formula; space group; case; experimental value; functional; remark; result
Rb₂NaAlF₆; P3̄m1; -; -; DFT (r2SCAN); -; ΔEf -3.38 eV atom⁻¹
CsGeFBr₂; P2₁/m; -; -; DFT (LDA); doubtful; hole effective mass (harmonic mean over directions) 0.925 mₑ
ordered SrSe₀.₅Te₀.₅; R3m; -; -; DFT (LDA); doubtful: it includes the strain energy of another functional's geometry; ΔEf -1.84 eV atom⁻¹
PtNi₃S₆; R3; -; -; hybrid DFT (HSE06); -; density of states within about 0.2 eV of the Fermi energy 0.442 states/eV per atom
KRbCu2ZrTe4; P2; -; -; DFT-PBEsol; -; "S-wave velocity of the polycrystalline material 1.672 km s⁻¹; θD from the mean sound velocity 178.3 K"
PbLaZnNbO₆; R3; -; -; DFT (r2SCAN); -; low-frequency dielectric constant 43.8
copper(I) tetracyanoborate; P4̄3m; -2.4% isotropic strain within the (111) plane; -; HISS; -; computed band gap Eg 5.44 eV
Ga₂MoWO₈F₂; P4̄m2; -1.6% uniaxial strain parallel to [100]; -; hybrid DFT (HSE06); -; computed band gap Eg 4.89 eV
BN; F-43m; +2% uniaxial strain along [001], other dimensions held; unstrained BN (cubic, F-43m): band gap = 6.1 eV; hybrid DFT (HSE06); -; computed band gap Eg 5.73 eV
WAlO₄; Cmmm; -; -; r2SCAN-L; -; density of states within about 0.2 eV of the Fermi energy 0.173 states/eV per atom
HgZnGe₂Bi₄; I4̄; -; -; DFT (r2SCAN); -; density of states within about 0.2 eV of the Fermi energy 0.109 states/eV per atom
ordered ZrSe₁.₅Te₀.₅; P3m1; -; -; rVV10; -; "second-order elastic constant C33 44.21 GPa; second-order elastic constant C44 11.45 GPa; νH 0.244"
Sn₃Ge₈Si; P3m1; -; -; DFT-PBEsol; -; mean atomic volume 25.4 Å3/atom
InNbO4; Pnc2; -; -; SevenNet-l3i5 (machine-learned potential); -; ΔEf -2.15 eV atom⁻¹
orthorhombic gadolinium scandate; -; +3% uniaxial strain parallel to [100]; unstrained GdScO3 (Pnma): highest zone-centre phonon = 669 cm⁻¹ (single crystal, polarized Raman scattering at room temperature); hybrid DFT (HSE06); without LO-TO splitting; highest-frequency Γ mode without LO–TO splitting 654 cm-1
NaTlCdSe₂; C2/m; -; -; PET-OMAD-S (machine-learned potential); -; "modulus of rigidity (Hill average) 11.76 GPa; Hill Young's modulus EH 30.68 GPa; νH 0.304; speed of sound (longitudinal, polycrystalline) 2.634 km s⁻¹; S-wave velocity of the polycrystalline material 1.398 km s⁻¹; θD from the mean sound velocity 154.2 K"
molybdenum phosphide; P6̄m2; +1.5% isotropic strain within the (112̄0) plane; unstrained MoP (P-6m2): highest zone-centre phonon = 409 cm⁻¹ (single crystal, Raman at room temperature); PET-OMat-S (machine-learned potential); without LO-TO splitting; highest-frequency Γ mode without LO–TO splitting 388 cm-1
InGa₃Sb₃As; Pmm2; -0.75% uniaxial strain parallel to [100]; -; DFT (r2SCAN); -; frequency of the lowest Γ-point optical mode (negative values denote imaginary frequencies) 42.95 cm-1
MgLaLuSiO₆; R3; -; -; DFT-PBEsol; -; computed band gap Eg 4.94 eV
LuInW₂O₈; P3̄m1; -; -; v2-sregTM; doubtful; electron effective mass 1.28 mₑ
B3N2P; I-4m2; +4.5% uniaxial strain along [100], other dimensions held; -; HSE06@PBE; -; computed Eg (direct) 2.257 eV
D022 VPd₃; I4/mmm; +2% isotropic strain within the (001) plane; -; vdW-DF2; -; "density of states within about 0.2 eV of the Fermi energy 1.041 states/eV per atom; average Fermi velocity 2.534 10⁵ m/s; DOS spin polarization near EF 53.15 %; maximum site-projected spin moment 1.059 Bohr magnetons; ΔE vs. the undeformed cell 6.572 meV/atom; average in-plane stress (tensile positive) 3.064 GPa"
K₃H₂F; I4/mmm; -; -; hybrid DFT (HSE06); -; computed band gap Eg 5.13 eV
NbPtZn; P-6m2; -; -; PET-MAD-S 1.6 (machine-learned potential); without LO-TO splitting; highest-frequency Γ mode without LO–TO splitting 239 cm-1
YScCS; R3m; -; -; DFT-PBEsol; -; ΔEf -1.37 eV atom⁻¹
TiMo3; Cmcm; -; -; DFT-PBEsol; -; "electron-phonon coupling parameter 0.314; 300 K electron mean free path 10.72 nm"
TiTeS₂; Pmn2₁; -; -; DFT (LDA); -; density of states within about 0.4 eV of the Fermi energy 0.223 states/eV per atom
Ba₂TaMnO₆; Fm3̄m; -; -; PET-OMat-S (machine-learned potential); not the ground state; mean atomic volume 13.9 Å3/atom
Hf₂IrPtCu₂Al₂; P4̄m2; -; -; DFT-PBEsol; -; bulk elastic modulus 181 GPa
molybdenum mononitride; P6₃/mmc; -; -; DFT-PBEsol; -; density of states within about 0.2 eV of the Fermi energy 0.375 states/eV per atom
GaAlSeS; P3m1; -; -; GW (G₀W₀@r2SCAN); -; computed band gap Eg 2.48 eV
Au₂MnGeSe₄; I4̄2m; -; -; SCAN; -; "density of states within about 0.4 eV of the Fermi energy 0.142 states/eV per atom; DOS spin polarization near EF 26.32 %; maximum site-projected spin moment 4.369 Bohr magnetons"